compound, space group, method, cell volume per atom [Å³ per atom], experiment
RbLiH2Cl4, "I222, orthorhombic", PET-MAD-S 1.6 (machine-learned potential), 23.1, -
ScCuOS, "R-3m, rhombohedral", MACE-MPA-0+D3(BJ) (machine-learned potential), 13.3, -
Ni2AuAgSn4, "C2/m, monoclinic", DFT (PBEsol), 19.3, -
CsNa5As2, P3m1, DFT (PBEsol), 30.1, -
TiNi2Si6, P-3m1, DFT (PBEsol), 14.0, -
YSc3AlN5, "Imm2, orthorhombic", DFT (PBEsol), 11.4, -
Ca2Rh2SiGeN2, "P21/m, monoclinic", PET-OMAD-S (machine-learned potential), 15.8, -
Zn4SeTeS2, "Cm, monoclinic", DFT-LDA, 21.3, -
Y3RhGa3Si2, "P-62m, hexagonal", PET-OMat-S (machine-learned potential), 19.4, -
Hg3S2Se, "P3m1, trigonal", r2SCAN meta-GGA, 27.2, -
NbW, Amm2, DFT (PBEsol), 16.4, -
Pd8AgTe2, "C2/m, monoclinic", DFT (PBEsol), 16.2, -
YBiO2I2, "P4mm, tetragonal", MACE-MPA-0+D3(BJ) (machine-learned potential), 24.0, -
Sc2BiSbTe6, "Pm, monoclinic", SevenNet-0+D3(BJ) (machine-learned potential), 30.3, -
Fe4Sb4SeS3, "P1, triclinic", MACE-MPA-0 (machine-learned potential), 17.0, -
InGaSe3, P21/m, PET-OMAD-S+D3(BJ) (machine-learned potential), 25.1, -
In2Ga2N3As, "P3m1, trigonal", DFT (PBEsol), 16.0, -
ScTiNi4Al2, "Amm2, orthorhombic", SevenNet-0 (machine-learned potential), 14.0, -
NbRhCoGa, "F-43m, cubic", DFT (PBEsol), 13.9, -
Ca2AuN, "Cmcm, orthorhombic", r2SCAN meta-GGA, 19.8, volume 19.89 Å³/atom (diffraction)
TiIr2, "Pnma, orthorhombic", MACE-MPA-0 (machine-learned potential), 14.7, -
Ba2Sc2Sb2P, "I4/mmm, tetragonal", DFT (PBEsol), 30.1, -
HfZr3Co4Zn4, "Cm, monoclinic", r2SCAN meta-GGA, 15.1, -
MgCdZnS3, P63mc, r2SCAN meta-GGA, 22.5, -